## cubic NbNiCo₄ intermetallic (F4̄3m)
DFT (r2SCAN) results
ΔH_f: -0.03 eV atom⁻¹

## tetragonal Na₂BaSrAs₂ (sodium barium strontium arsenide) (P4̄m2)
HISS results
electron effective mass: 0.21 m_e

## TaRu2In (Fm-3m)
hybrid DFT (HSE06) results
remark: doubtful
theoretical bandgap energy: 0.41 eV

## fcc Ir (Fm-3m)
DFT (r2SCAN) results
mean atomic volume: 14.2 Å³/atom
experiment: volume 14.15 Å³/atom (diffraction)

## hexagonal NaO (disodium peroxide) (P6̄m2)
DD-r²SCANH results
theoretical bandgap energy: 6.25 eV

## tetragonal In₄GeS₃ (I4/mmm), +1% uniaxial strain along [100]
hybrid DFT (HSE06) results
density of states N(E) averaged over approximately E_F ± 0.2 eV: 0.227 states/eV per atom
E_strained − E_unstrained: 0.646 meV/atom
σ (uniaxial, tension positive): 0.871 GPa

## tetragonal Cs₂CaZnAs₂ (cesium calcium zinc arsenide) (P4̄m2)
PET-OMat-S (machine-learned potential) results
highest phonon frequency at q = 0 for the cell used in the calculation: 233.8 cm⁻¹

## monoclinic BaCuAgO₂ (barium copper silver oxide) (C2/c)
DFT (PBEsol) results
ε_∞ (isotropic average): 6.270
directionally averaged long-wavelength refractive index: 2.504

## cubic Hf₆NiPt intermetallic (Pm3̄)
DFT (r2SCAN) results
ΔH_f: -0.28 eV atom⁻¹

## tetragonal Zn₄SSe₃ (P4̄m2)
PET-OMAD-S (machine-learned potential) results
remark: without LO-TO splitting
highest phonon wavenumber at q = 0 (without LO–TO splitting): 295 cm⁻¹

## Ti3Cu (Immm)
DFT (PBEsol) results
bulk modulus: 128 GPa

## rhombohedral NaLi₂BiCl₆ (sodium lithium bismuth chloride) (R3)
DFT (PBEsol) results
remark: without LO-TO splitting
highest phonon wavenumber at q = 0 (without LO–TO splitting): 275 cm⁻¹

## rhombohedral CaB₂ZrO₆ (R3̄c)
MACE-MPA-0 (machine-learned potential) results
ΔH_f: -3.07 eV atom⁻¹

## GaAlNAs (Pmn21)
vdW-DF-cx results
density of states N(E) averaged over approximately E_F ± 0.4 eV: 0.075 states/eV per atom

## tetragonal RhIn₂ intermetallic (I4/mcm)
DFT (PBEsol) results
mean atomic volume: 19.5 Å³/atom

## L12 Mn₃Ge, -2.4% uniaxial strain along [001]
WC results
density of states N(E) averaged over approximately E_F ± 0.2 eV: 1.221 states/eV per atom
average Fermi velocity: 1.384 10⁵ m/s
degree of spin polarisation around E_F: -39.52 %
maximum spin magnetic moment on a single atom: 2.297 μ_B
experiment: unstrained Mn3Ge (Pm-3m): ordered moment 0.87 μB (powder, for Mn, saturation magnetisation per Mn)

## MnHfF6 (R-3), on the lattice of MnTiF6
hybrid DFT (HSE06) results
magnetic moment per atom: 0.62 Bohr magnetons per atom

## Os2O5 (C2/m)
DFT (PBEsol) results
ρ_calc: 8.488 g/cc
mean nearest-neighbour distance: 1.894 Å
lattice parameter a: 9.498 Å
length of lattice vector b: 3.868 Å
lattice parameter c: 6.076 Å
conventional-cell β: 126.2 deg

## tetragonal Ti₂Ru₃Al intermetallic (P4/mmm), +2.4% biaxial strain in the (001) plane
DFT (PBEsol) results
remark: without LO-TO splitting
highest phonon wavenumber at q = 0 (without LO–TO splitting): 372 cm⁻¹

## rhombohedral ZnPb₃Te₄ (zinc lead telluride) (R3m)
DFT (r2SCAN) results
remark: without LO-TO splitting
highest phonon wavenumber at q = 0 (without LO–TO splitting): 179 cm⁻¹

## hexagonal VWS₂Te₂ (P6̄m2)
rVV10 results
density of states N(E) averaged over approximately E_F ± 0.2 eV: 0.726 states/eV per atom
degree of spin polarisation around E_F: -34.70 %
modulus of rigidity (Hill average): 21.95 GPa
Young's modulus (Voigt–Reuss–Hill average): 56.47 GPa
elastic constant C11: 107.3 GPa
elastic constant C12: 49.30 GPa

## CsAsS2 (R-3m)
vdW-DF-C09 results
hole effective mass (harmonic mean over directions): 0.543 m_e

## tetragonal K₄IClBr₂ (I4̄), +2.25% biaxial strain in the (001) plane
hybrid DFT (HSE06) results
theoretical bandgap energy: 4.98 eV

## orthorhombic TiHf₃B₄ (titanium hafnium boride) (Pmm2)
r²SCAN+SOC results
theoretical bandgap energy: 0.00 eV